compound & symmetry & system & method & result & expt. \\
\hline
Cs$_{2}$NiFeO$_{4}$ & Cmc2$_{1}$, #36 & - & r2SCAN+rVV10 & mean atomic volume 18.6 Å³ per atom & - \\
YOs$_{2}$B$_{2}$ & I4/mmm, #139 & - & r²SCAN & mean atomic volume 15.1 Å³ per atom & - \\
NaBF$_{4}$ & C222$_{1}$, #20 & - & PBE & mean atomic volume 21.8 Å³ per atom & NaBF4 (Cmcm): volume = 12.11 Å³/atom (diffraction) \\
MgBeSi$_{2}$N$_{4}$ & Pc, #7 & - & r²SCAN & electronic contribution to the dielectric constant from r2SCAN 4.19 & - \\
SrP$_{4}$O$_{11}$ & P1, #1 & - & DD-r2SCANH with spin-orbit coupling & theoretical bandgap 9.46 eV & - \\
SrRh$_{2}$P$_{2}$ & I4/mmm, #139 & - & PBE & mean atomic volume 18.6 Å³ per atom & - \\
LuFeO$_{3}$ & R3c, #161 & - & r2SCAN linear response & magnon bandwidth from linear-response theory 98 meV; paramagnetic Curie temperature θ$_{p}$ from linear-response theory -791 K; spin-wave velocity (linear response) 34.6 km s⁻¹ & - \\
ScSeBr & P3m1 & - & r2SCAN+rVV10 & theoretical bandgap 2.43 eV & - \\
BaSe$_{2}$ & P6$_{3}$/mmc, #194 & - & the Bethe-Salpeter equation (on r2SCAN's bands) & S$_{1}$ exciton binding energy (BSE) 0.894 eV; singlet–triplet energy gap ΔE$_{ST}$ 478.2 meV & - \\
CsCuTe$_{4}$ & Cmcm, #63 & - & PBE & mean atomic volume 36.0 Å³ per atom & - \\
LiNiVO$_{4}$ & Cmcm, #63 & element: Li & the removal of an element (r2SCAN+U, with a rival that only a learned potential relaxed), in part estimated by learned potentials & ΔE vs. competing phases (all Li extracted) 118 meV per atom; energy above hull after full Li removal 118 meV per atom & - \\
YMgCu$_{4}$ & F-43m, #216 & - & PBE & ΔH$_{f}$ -0.24 eV atom⁻¹ & - \\